{"formula": "TiPt2Ga", "sg": "P6_3/mmc", "xc": "r2SCAN", "formation enthalpy [eV/atom]": -0.90}
{"formula": "Mg2LaZn2", "sg": "I4/mmm", "xc": "HSE06", "computed band-gap energy [eV]": 0.00}
{"formula": "Hg3Se2Te", "sg": "P3m1", "case": "same cell size and shape as Cd3Se2Te", "xc": "PET-OMAD-S (machine-learned potential)", "remark": "without LO-TO splitting", "top zone-centre optical mode [1/cm]": 178}
{"formula": "SnPbCl2I2", "sg": "P-1", "xc": "rVV10", "remark": "doubtful: it relaxed to a cell whose proportions differ from the given one's by over 8%", "computed band-gap energy [eV]": 2.12}
{"formula": "molybdenum digermanide (MoGe2)", "sg": "P6_222", "xc": "CHGNet 0.3.0 (machine-learned potential)", "atomic volume [Å³ per atom]": 15.4, "expt.": "MoGe2 (Pnma): volume = 15.65 Å³/atom (diffraction)"}
{"formula": "TaCu3", "sg": "Pm-3m", "xc": "PBEsol", "computed band-gap energy [eV]": 0.00}
{"formula": "BiInSe3", "sg": "R3m", "xc": "r²SCAN+rVV10", "computed band-gap energy [eV]": 1.02, "expt.": "BiInSe3 (alloy, R-3m): band gap = 0.85 eV (film, optical)"}
{"formula": "SrSnF6", "sg": "R-3", "xc": "PBEsol", "mass per unit volume [g/cm3]": 3.268, "average distance from each atom to its closest neighbor [angstrom]": 2.030}
{"formula": "NiCu3In2", "sg": "P-3m1", "case": "(10-10) biaxial strain, ε∥ = +2.4%, ε⊥ = 0", "xc": "HSE06", "computed band-gap energy [eV]": 0.00}
{"formula": "ZrNi2Cu", "sg": "P4/mmm", "xc": "OFR2", "formation enthalpy [eV/atom]": -0.24}
{"formula": "MoW2RuCN", "sg": "Imm2", "xc": "PBEsol", "electronic density of states near the Fermi level (within about 0.4 eV) [states/eV per atom]": 0.581, "highest Γ-point phonon frequency of the simulation cell [1/cm]": 762.0, "mixing energy relative to Mo3RuCN and W3RuCN in the Imm2 structure [meV per atom]": -16.31}
{"formula": "CuInSn", "sg": "P6_3mc", "xc": "LDA (VWN)", "electronic density of states near the Fermi level (within about 0.2 eV) [states/eV per atom]": 0.442}
{"formula": "TeAsCl", "sg": "P63mc", "case": "+1.2% uniaxial strain along [1-100]", "xc": "DD-RSH-CAM", "computed smallest direct gap [eV]": 1.782}
{"formula": "A15 Ta3Si", "xc": "AM05", "formation enthalpy [eV/atom]": -0.33, "expt.": "Ta3Si (P42/n): formation enthalpy = -154 kJ/mol, or -0.399 eV/atom (298 K)"}
{"formula": "In2B2AsBi3", "sg": "C2", "xc": "r2SCAN", "atomic volume [Å³ per atom]": 26.0}
{"formula": "AuLi3", "sg": "Pm-3m", "xc": "HSE06", "electronic density of states near the Fermi level (within about 0.2 eV) [states/eV per atom]": 0.283}
{"formula": "RbY2InS4", "sg": "P-6m2", "case": "biaxially strained by +2% in the (11-20) plane", "xc": "r2SCAN", "strain along the (11-20) plane normal [%]": -1.159}
{"formula": "MoGaAs", "sg": "P4/nmm", "xc": "r2SCAN", "electronic density of states near the Fermi level (within about 0.2 eV) [states/eV per atom]": 0.111}
{"formula": "La2SeO5", "sg": "Aem2", "xc": "r²SCAN+D3(BJ)", "computed band-gap energy [eV]": 3.88}
{"formula": "HfZr2TiN4", "sg": "P-6m2", "xc": "PBEsol", "formation enthalpy [eV/atom]": -1.82}
{"formula": "YScAu", "sg": "I4mm", "xc": "SevenNet-l3i5 (machine-learned potential)", "atomic volume [Å³ per atom]": 24.2}
{"formula": "In2GaAlSb4", "sg": "P3m1", "xc": "PBEsol", "bulk modulus B0 [GPa]": 47}
{"formula": "InGa2AlAs4", "sg": "Pmm2", "case": "same cell size and shape as InGa2AlP4", "xc": "PBEsol", "computed band-gap energy [eV]": 1.07}
{"formula": "Mg2Zn2SnGeO8", "sg": "C2/m", "xc": "r²SCAN+D3(BJ)", "orientationally averaged electronic relative permittivity εr,∞": 3.640, "directionally averaged long-wavelength refractive index": 1.908}